r²SCAN predicts that AlCo$_4$Fe$_3$ [P4/mmm] has an incompressibility of 203 GPa.
r2SCAN+rVV10 gives CuHgInTe$_3$ [C222] an incompressibility of 49 GPa.
r²SCAN predicts that Fe3Ga4Si [P-1] has an incompressibility of 111 GPa.
r²SCAN predicts that InMo$_3$Te$_3$ [P6$_3$/m] has an incompressibility of 37 GPa.
r²SCAN gives AsLaTe [Pnma] an incompressibility of 61 GPa.
r²SCAN predicts that Ag24MnSb7O32 [C2] has an incompressibility of 101 GPa.
r²SCAN predicts that BeIn$_8$Te$_{16}$Y$_7$ [C2] has an incompressibility of 31 GPa.
In experiments on EuTe (Fm-3m), the bulk modulus is 35.7 GPa (77.6 K). r2SCAN+rVV10 predicts that rock-salt europium telluride has an incompressibility of 38 GPa.
r2SCAN+rVV10 gives Li$_2$Pb$_2$S$_3$ [P-3m1] an incompressibility of 52 GPa.
r2SCAN+U gives Bi$_7$CrCu$_{16}$O$_{32}$ [C2] an incompressibility of 146 GPa.
r²SCAN predicts that FeRh$_7$ [Fm-3m] has an incompressibility of 265 GPa.
r²SCAN predicts that Nb5V2 [I4/mmm] has an incompressibility of 146 GPa.
GGA-PBEsol predicts that BiYZr [I4/mmm] has an incompressibility of 80 GPa.
In the lab, SrZrO3 (Pnma) shows a bulk modulus of 157 GPa (powder, quoted from McKnight et al. and Knight and Bull). r2SCAN+rVV10 predicts that SZO [Pnma] has an incompressibility of 163 GPa.
r²SCAN gives Fe$_2$Ge$_7$Y$_3$ [C2/m] an incompressibility of 86 GPa.
r²SCAN gives ZnHfN2 [P3m1] an incompressibility of 200 GPa.
r²SCAN predicts that InNi$_2$Sc$_2$ [Cmmm] has an incompressibility of 99 GPa.
r2SCAN+rVV10 predicts that KInTe2 [I4/mcm] has an incompressibility of 22 GPa.
GGA-PBEsol gives ordered ZnSe$_{0.5}$S$_{0.5}$ [P-4m2] an incompressibility of 72 GPa.
r²SCAN predicts that MnAu [P4/mmm] has an incompressibility of 122 GPa.
r²SCAN gives B20-type rhodium germanide an incompressibility of 97 GPa.
r2SCAN+rVV10 gives AlSiTe3 [P-31m] an incompressibility of 30 GPa.
r²SCAN gives C14 Al$_2$Hf [P6$_3$/mmc] an incompressibility of 128 GPa.
r²SCAN predicts that Bi$_2$BrO$_4$Pr [P4/mmm] has an incompressibility of 69 GPa.
GGA-PBEsol predicts that O$_{12}$SnV$_4$ [C2/c] has an incompressibility of 60 GPa.
r²SCAN gives Pd$_5$STl [P4/mmm] an incompressibility of 148 GPa.
r2SCAN+U gives orthorhombic holmium orthoferrite an incompressibility of 199 GPa.
r2SCAN+rVV10 gives molybdenyl nitrate [P2$_1$/c] an incompressibility of 11 GPa.
r2SCAN+rVV10 predicts that CrSn$_{15}$Te$_{16}$ [Im-3m] has an incompressibility of 47 GPa.
r²SCAN gives B$_4$Pt$_6$Sr [P-3m1] an incompressibility of 180 GPa.
r²SCAN predicts that ScPt8 [I4/mmm] has an incompressibility of 246 GPa.
r2SCAN+rVV10 gives Pd3S8 [R-3] an incompressibility of 80 GPa.